Computed values

LiCeSn in P63mc
functional: DFT-r2SCAN
atomic volume: 26.2 Å³/atom
lab value: LiCeSn (F-43m): volume 26.97 Å³/atom (diffraction)

orthorhombic AgB$_3$O$_5$ in Pna2$_1$
functional: DFT-r2SCAN
bulk elastic modulus: 131 GPa

antiferroelectric potassium cyanide
functional: DFT-r2SCAN
B/G: 2.88
longitudinal sound velocity: 4.01 km/s
transverse elastic wave velocity v$_t$: 1.95 km/s
average sound speed v$_{avg}$: 2.19 km/s
θ$_{Debye}$: 231 K
minimum lattice thermal conductivity κ$_{min}$: 0.55 W/(m·K)
lab value: KCN (NaCl type, Fm-3m): Debye temperature 123 K (from elastic constants)

orthorhombic K$_6$Pd$_3$Br$_4$Cl$_8$ in Amm2
functional: r2SCAN+rVV10
atomic volume: 29.3 Å³/atom

hexagonal SrPtAs in P$\bar{6}$m2
functional: DFT-r2SCAN
unscreened plasma energy of the conduction electrons: 4.88 eV
minimum principal-axis bare plasma energy ħω_p,min: 2.09 eV
lowest plasmon energy ħω_pl: 1.07 eV
onset of interband transitions: 1.06 eV
optical transparency window width ΔE above the plasmon: 0.00 eV
quasi-static Q$_{LSPR}$ (−ε$_1$/ε$_2$) at 633 nm: 0.92

cubic Mg$_5$Zn$_{24}$ in I$\bar{4}$3m
functional: DFT-r2SCAN
atomic volume: 15.2 Å³/atom

RbCu2Br2Cl in Cmcm
functional: r2SCAN+rVV10
density of states effective mass for electrons: 0.36 m_0
electron effective density of states (Nc) at 300 K: 5.4e+18 per cm³
CB1–CB2 separation: 1.40 eV
effective mass (holes): 13 m_0
density-of-states mass m$_d$* for holes: 8.8 m_0
effective density of states at the valence band edge at 300 K: 6.5e+20 per cm³

Sr2RhZn4Ga3 in P-4m2
functional: DFT-r2SCAN
ratio of absorption cross-section to particle volume for a small sphere suspended in water at wavelengths of 400 to 700 nm: 20 μm²/μm³
ratio of absorption cross-section to particle volume for a small sphere suspended in water at wavelengths of 700 to 1350 nm: 5.1 μm²/μm³

La2Rh4Ga3Ge in P-4m2
functional: DFT-r2SCAN
Ge-4p N(E$_F$) per eV per Ge atom: 0.72

orthorhombic Zr$_2$Co in Immm
functional: DFT-r2SCAN
reflectance at 450 nm: 53 %
reflectance at 550 nm: 55 %
reflectance at 633 nm: 56 %
reflectance at 650 nm: 56 %

cubic K$_3$ReH$_6$ in Fm$\bar{3}$m
functional: DFT-r2SCAN
avg. Bader charge (K): 0.80 e
avg. Bader charge (Re): 0.89 e
avg. Bader charge (H): -0.55 e

TlB3O5 in P212121
functional: DFT-r2SCAN
calculated band-gap energy: 4.58 eV

Ac2GeI2 in R-3m
functional: DFT-HSE06
calculated band-gap energy: 0.87 eV

triclinic C$_9$H$_{10}$N$_4$O in P$\bar{1}$
functional: r2SCAN+rVV10
avg. Bader charge (C): 0.52 e
avg. Bader charge (H): 0.20 e
avg. Bader charge (O): -1.16 e
avg. Bader charge (N): -1.37 e

tetragonal Ca$_5$Mg$_4$In$_4$ in I4/m
functional: DFT-r2SCAN
saturation magnetization: 0.008 T
DOS spin polarization at E$_F$: 16 %

monoclinic C$_6$H$_7$N$_3$O in C2/c
functional: r2SCAN with spin–orbit coupling
valence-band spin-splitting energy: 0.00 meV
linear-in-k valence-band spin-splitting parameter: 0.00 eV Å
conduction band spin-splitting energy: 0.00 meV
CB spin-splitting coefficient α: 0.00 eV Å